DFT results

* LaPb in Pm-3m, on the lattice of LaIn: GGA-PBEsol DOS within ~0.2 eV of EF 1.402 states/eV per atom, ⟨vF⟩ 3.942 10⁵ m/s, second-order elastic constant C11 5.62 GPa, second-order elastic constant C12 93.49 GPa, second-order elastic constant C44 -0.09 GPa
* TiGeO4 in I-4, +0.75% biaxial strain in the (001) plane: revTPSS computed minimum direct band gap 4.698 eV
* Pb3SnMgTe5 in R3m, -1% uniaxial strain along [11-20]: N12-SX computed minimum direct band gap 1.012 eV
* PbZn3S2Se2 in Cmm2: r²SCAN computed bandgap energy 1.1 eV
* HfNbGaC in P-6m2: GGA-PBEsol formation energy -0.7 eV per atom
* V2O5 in Pbam, on the lattice of Ta2O5: r2SCAN0 computed bandgap energy 2.8 eV; vs experiment: unstrained V2O5 (Pmmn): optical gap 2.31 eV (powder, diffuse reflectance)
* PdIn2Br4Cl2 in I4/mmm, -1.5% uniaxial strain along [001]: LDA E_strain 0.203 meV/atom, σ (uniaxial, tension positive) -0.108 GPa
* AlB2-type HfB2 in P6/mmm: HSE06 (remark: doubtful: it includes the strain energy of another functional's geometry) formation energy -1.1 eV per atom; vs experiment: formation enthalpy -329 kJ/mol (298 K)